Calculated properties

Q: What does LDA give for Sr2Sb (strontium antimonide) (#139)?
A: The calculated band gap is 0.0 eV.

Q: What does r2SCAN give for the (11-20) facet of NiAu2Sb6 (nickel gold antimonide) (#162) (13.6 Å thick film)?
A: The density of states within about 0.2 eV of the Fermi level is 0.452 states/eV per atom.

Q: What does r²SCAN+D3(BJ) give for the (10-11) facet of α-quartz germanium dioxide (#152) (6.9 Å thick film)?
A: The electron affinity is 5.7 eV.

Q: What does PBEsol give for the (010) surface of Ba3IrO6 (C2/m) (12.0 Å film) (remark: not the ground state)?
A: The net magnetic moment is 0.3 μB per atom.

Task: estimate the SG4 result for the (11-20) facet of V2CS (#166) (9.1 Å thick film).
Answer: density of states within about 0.2 eV of the Fermi level 0.846 states/eV per atom

Task: estimate the SCAN+rVV10 result for substitutional niobium on the silicon site in silica (#182) (1 out of 12) (remark: doubtful: it includes the strain energy of another functional's geometry).
Answer: substitution energy 2.9 eV

Q: What does r²SCAN0 give for Cs2Hg3I8 (cesium mercury iodide) (#8)?
A: The calculated widest gap near the Fermi level is 3.565 eV and the calculated gap between filled and empty levels is 3.565 eV.

Task: estimate the AK13 result for I substituting for Te (next to 1 Cd and 3 Mg) in Mg3Cd3S4Te2 (P3m1) (1 in 8) (remark: doubtful: the moment doesn't fit the electron count, so bands are partly filled on this k-mesh).
Answer: net spin moment of the cell 0.575 μB and largest spin moment on one atom 0.048 μB

Q: What does HISS give for the (001) surface of Mn6FeCo5 (Immm) (11.9 Å film)?
A: The calculated band gap is 0.0 eV.

Task: estimate the r2SCAN result for a neutral tin-on-zinc antisite defect in zinc metastannate (#30) (40-atom supercell).
Answer: mean outward shift of the defect site's first shell of neighbours -0.022 Å and largest shift of a host atom 0.125 Å

Q: What does r2SCAN give for a neutral O vacancy in Ba2Mg2Sb2O (P63/mmc) (42-atom cell, from the pure elements)?
A: The formation energy is 5.9 eV.

Task: estimate the PBEsol result for the neutral copper interstitial in B6P5Sb (#8) (48-atom cell, μi = μi(pure element)).
Answer: formation energy 3.7 eV

Q: What does HSE06 give for the (110) surface of Zr5Mo (P4/mmm) (9.3 Å film)?
A: The calculated band gap is 0.0 eV.

Q: What does AM05 give for Rb2Cd2SSe2 (#12)?
A: The calculated smallest direct gap is 1.332 eV.

Q: What does r2SCAN give for the (100) facet of Ti-Ni-Al compound Ti2NiAl (#139) (8.2 Å thick film)?
A: The work function is 4.2 eV.

Task: estimate the HSE06 result for a (010)-oriented film of IrAsTe (t ≈ 12 Å, outermost Te atoms replaced with S).
Answer: electron affinity 4.5 eV

Task: estimate the r2SCAN result for the (001) facet of AuSn3Sb (gold tin antimonide) (#14) (11.9 Å thick film).
Answer: mean distance to the nearest neighbour 2.865 Å, distance between the film's outermost nuclei 10.50 Å and shortest distance between two atoms 2.769 Å

Q: What does HSE06 give for the (10-11) facet of hexalithium uranate (#166) (5.2 Å thick film)?
A: The ionization potential is 5.7 eV.

Task: estimate the N12 result for ε-dititanium nitride (#136) (remark: doubtful: it includes the strain energy of another functional's geometry).
Answer: formation energy -1.3 eV per atom
Measurements on it find a formation enthalpy of -397.4 kJ/mol, or -1.373 eV/atom (handbook value quoted as experimental).

Q: What does PBEsol give for the (001) facet of Ni-Cu compound NiCu8 (#139) (7.1 Å thick film)?
A: The work function is 4.7 eV.

Q: What does LDA+U+SOC give for neodymium tritelluride (#63)?
A: The density of states within about 0.2 eV of the Fermi level is 0.313 states/eV per atom, the largest spin moment on one atom is 2.815 μB and the largest orbital moment on one atom, in size is 1.960 μB.

Q: What does HSE06 give for In substituting for Hf in HfV2O7 (Pa-3) (1 in 4)?
A: The substitution energy is 9.3 eV.

Task: estimate the BLYP result for the Pt-Au compound PtAu2 (#139).
Answer: density of states within about 0.4 eV of the Fermi level 0.455 states/eV per atom

Q: What does PBEsol give for a neutral zirconium-site vacancy (site 2 of 2) in Zr4C2SbAs (#187) (32-atom cell, μi = μi(pure element))?
A: The formation energy is 4.5 eV.

Q: What does HSE06 give for Ta3MoAs3P (#8)?
A: The density of states within about 0.4 eV of the Fermi level is 0.312 states/eV per atom.

Task: estimate the PBEsol result for a neutral nickel-on-silicon antisite defect in dinickel silicide (#59) (36-atom cell, Si-rich growth conditions).
Answer: formation energy 3.1 eV

Q: What does HSE06 give for a neutral strontium-site vacancy (11-fold site) in Sr2Mg2Sb3 (strontium magnesium antimonide) (#2) (28-atom cell, μi = μi(pure element)) (remark: doubtful: it includes the strain energy of another functional's geometry)?
A: The formation energy is 4.3 eV.

Task: estimate the LDA result for the (110) facet of Ca4Al2N (calcium aluminum nitride) (#141) (5.1 Å thick film).
Answer: density of states within about 0.2 eV of the Fermi level 0.698 states/eV per atom

Q: What does PBEsol give for Sr4O2TeSe (Amm2) (remark: doubtful: the cell and its end members may not have kept one structure)?
A: The energy of mixing from Sr2OTe and Sr2OSe in the Cmcm structure is 7.313 meV/atom.

Task: estimate the HSE06 result for the (010) surface of ZnWO4 (P21/c) (11.7 Å film).
Answer: mean distance to the nearest neighbour 1.837 Å, distance between the film's outermost nuclei 12.01 Å and shortest distance between two atoms 1.755 Å

Q: What does PBEsol give for the (010) facet of CsRbO2Cl (#8) (7.3 Å thick film) (remark: doubtful: the cells may differ in a second way, such as a distortion that only some of them made, so their differences needn't come from the stated change)?
A: The work function is 3.8 eV.

Task: estimate the r²SCAN+SOC result for the (110) surface of Nb2CN (Cmc21) (8.2 Å film).
Answer: work function 2.9 eV